Measurements on SnSe (alpha phase, Pnma) find a band gap of 1.4 eV (few layers, film, 6 layers, 4.2 K, scanning tunneling spectroscopy). A nanosheet of SnSe (space group #11) (2-layer slab) was studied in hybrid DFT (HSE06) (remark: doubtful: the cells may differ in a second way, such as a distortion that only some of them made, so their differences needn't come from the stated change), where its theoretical bandgap equals 1.4 eV. Within hybrid DFT (HSE06), a (001)-oriented GaCuOS surface (space group #14) (14.7 Å slab) is found to have a theoretical bandgap of 1.9 eV. MgPd2Ga (space group Fm-3m) was studied in r2SCAN-L, where its theoretical bandgap equals 0.0 eV. Within hybrid DFT (HSE06), a (10-10)-oriented Bi2GaZr6 surface (space group #189) (13.3 Å slab) is found to have a D(E) averaged from about 0.2 eV below to about 0.2 eV above EF of 0.598 states/eV per atom.